| Compound | Space group | System | Method | Remark | Result | observed |
|---|---|---|---|---|---|---|
| tetragonal intermetallic PtCu₅ | P4/mmm | - | PBEsol+SOC | - | DOS near EF (about ±0.2 eV) 0.375 states/eV per atom | - |
| InN | F-43m | +0.8% biaxial strain in the (001) plane | DFT (r2SCAN) | without LO-TO splitting | ω_max(Γ) 457 cm-1 | InN (F-43m): highest zone-centre phonon = 457 cm⁻¹ (film, Raman scattering) |
| CdZn3Se4 | P-43m | - | DD-r2SCANH | - | computed bandgap energy 2.3 eV | CdZn3Se4 (alloy, F-43m): band gap = 2.46 eV (film, 15 K, photoluminescence) |
| indium orthovanadate-V | - | - | DFT (r2SCAN) | - | ΔHf -2.2 eV per atom | - |